Formula & Space group & System & Functional & Remark & Result & experimental value \\
\hline
C & - & N substituting for C in a sheet, under +1.5% of biaxial strain in its plane, 3.12% N & SCC-DFTB+LJ (tight binding) & doubtful & total spin moment m$_s$ of the cell 0.000 Bohr magnetons; maximum local spin moment 0.000 Bohr magnetons & - \\
B$_3$P$_2$N & Cmc2$_1$, no. 36 & - & GW (G₀W₀@PBE) & - & theoretical bandgap energy 2.49 eV & - \\
ScInGa2O6 & R3 & neutral Ga vacancy (site 1 of 2), 40-atom cell & r2SCAN & - & mean radial shift ⟨Δr⟩ of the defect's first neighbours (negative if inward) 0.223 angstrom; maximum host-atom displacement Δr$_{max}$ 0.320 angstrom & - \\
Ga$_5$AlN$_6$ (gallium aluminum nitride) & P31m, no. 157 & neutral vacancy on the Ga sublattice (VGa) (site 2 of 2), 36-atom supercell, elemental reference states & PBE & doubtful & E$_{form}$ 6.98 eV & - \\
ScInAl2N4 & P2/m & neutral N vacancy (next to 3 Al, 2 In and 1 Sc), 32-atom cell, from the pure elements & PBE & doubtful: it includes the strain energy of another functional's geometry & E$_{form}$ 3.08 eV & - \\
MgTiAgTl & F-43m & (110) surface, 4.8 Å film & r2SCAN & - & E$_{vac}$ − E$_F$ 3.99 eV & - \\
PtNiSi$_2$ (platinum nickel silicide) & Pmn2$_1$, no. 31 & (100) facet, 3.5-Å-thick slab & PET-OMat-S (machine-learned potential) & - & surface energy γ 1.27 J/m² & - \\
beta-Si3N4 & P63/m & - & AM05 & - & theoretical bandgap energy 4.16 eV & Si3N4 (amorphous): band gap 5.0 eV (stoichiometric) \\
Al3V3C4O4 & Pm & - & PET-OMat-S (machine-learned potential) & - & B$_0$ 88 GPa & - \\
ThRu$_3$B$_2$ (thorium ruthenium boride) & P6/mmm, no. 191 & - & PBEsol & - & c$_{33}$ 406.3 GPa; c$_{44}$ 92.83 GPa; Poisson's ratio ν$_H$ in the Hill approximation 0.310; isotropic aggregate V$_P$ 5.830 km/s; speed of sound (shear waves, polycrystal) 3.059 km/s; Debye temperature Θ$_D$ from the average sound velocity 430.5 K & - \\
MgZn5O6 & P-4m2 & - & MACE-MPA-0+D3(BJ) (machine-learned potential) & - & volume per atom 14.9 Å³ per atom & - \\
AgP$_2$VSe$_6$ & C2, no. 5 & 2D sheet, layer count 2 & r²SCAN+D3(BJ) & - & ⟨d$_{NN}$⟩ 2.286 angstrom; thickness excluding van der Waals radii 10.22 angstrom; mean spacing of neighbouring layers 6.710 angstrom & - \\
simple cubic germanium & - & neutral lattice vacancy (VGe), 32-atom simulation cell & PBE & - & near-Fermi-level density of states (DOS, window half-width ≈ 0.4 eV) 0.446 states/eV per atom & - \\
LaTiGe$_2$ (lanthanum titanium germanide) & Cmcm, no. 63 & (001) facet, 10.4-Å-thick slab & r2SCAN & - & E$_{vac}$ − E$_F$ 3.47 eV & - \\
PdAu4 & C2/m & - & EAM (force field) & - & volume per atom 16.5 Å³ per atom & - \\
TiVO$_4$ (titanium vanadium oxide) & Cmmm, no. 65 & neutral vacancy on the O sublattice (v$_\text{O}$) (next to 2 Ti and 1 V), 24-atom supercell, elemental reference states & PBEsol & - & E$_{form}$ 4.28 eV & - \\
Pb-Bi compound PbBi & Fm-3m, no. 225 & (001) facet, 9.6-Å-thick slab & WC & doubtful & near-Fermi-level density of states (DOS, window half-width ≈ 0.2 eV) 0.743 states/eV per atom & - \\
BaNb$_3$O$_6$ (barium niobium oxide) & R3m, no. 160 & - & PBEsol & - & near-Fermi-level density of states (DOS, window half-width ≈ 0.4 eV) 0.405 states/eV per atom & - \\
Zn$_2$SeTe & P3m1, no. 156 & - & Stillinger-Weber (force field) & - & c$_{44}$ 28.31 GPa & - \\
HfZr$_2$Si$_3$N$_8$ & P1, no. 1 & - & PET-OMAD-S (machine-learned potential) & - & speed of sound (shear waves, polycrystal) 3.649 km/s; Debye temperature Θ$_D$ from the average sound velocity 535.6 K & - \\
(110) niobium arsenide surface & I4$_1$md, no. 109 & 4.9-Å-thick slab & HSE03 & - & theoretical bandgap energy 0.00 eV & bulk NbAs (I41md): band gap 0 eV (a metal, no gap) \\
SnGeSb$_4$Se$_4$Te$_4$ & Cm, no. 8 & 2D sheet, layer number N = 1 & rVV10 & doubtful: the gap is so narrow that the bands may be crossed or inverted & theoretical minimum vertical band gap 0.265 eV & - \\
(110) Pb$_2$OFCl surface & Cmme, no. 67 & 10.6-Å-thick slab & PBEsol & doubtful: it includes the strain energy of another functional's geometry & surface energy γ 0.38 J/m² & - \\
Sc$_2$Sb$_2$SeTe$_5$ & Cm, no. 8 & - & HSE06 & - & theoretical bandgap energy 0.21 eV & - \\
wolframite-type zinc tungstate & - & P substituting for O (PO) (2-fold site), 1/16 substitution & r2SCAN & - & lattice parameter a 4.787 angstrom; cell parameter along the b axis 6.709 angstrom; length of lattice vector c 4.834 angstrom; mean shortest interatomic distance from the doping site 2.252 angstrom; ΔV/V (per-atom volumes) 17.91 % & - \\
YSc$_4$Al$_2$InN$_8$ & Pm, no. 6 & - & HSE06 & - & theoretical bandgap energy 1.85 eV & - \\
Ti-Ta-Ru-Al compound TiTaRu$_4$Al$_2$ & R-3m, no. 166 & - & PET-OMAD-S (machine-learned potential) & - & B$_0$ 218 GPa & - \\
(10-10) wurtzite copper hydride surface & - & 9.8-Å-thick slab & PBE+D3 & - & E$_{vac}$ − E$_{VBM}$ 4.30 eV & - \\
zinc-blende SiGe & F-43m & (110) surface, 7.8 Å film, hydrogen-capped & HSE06@PBE & - & CBM depth below vacuum 3.08 eV & - \\
Ga$_3$InN$_4$ (gallium indium nitride) & Pmc2$_1$, no. 26 & - & PBEsol & - & theoretical bandgap energy 0.89 eV & In0.25Ga0.75N (alloy, wurtzite, P63mc): band gap 2.71 eV (film, spectroscopic ellipsometry) \\
NbSiC$_2$ & P3m1, no. 156 & neutral vacancy on the Nb sublattice (VNb) (site 2 of 2), 32-atom simulation cell & SCAN & - & near-Fermi-level density of states (DOS, window half-width ≈ 0.4 eV) 0.249 states/eV per atom & - \\
HfTaSi & Ima2 & (010) surface, 12.6 Å film & PBE & - & E$_{vac}$ − E$_F$ 3.48 eV & - \\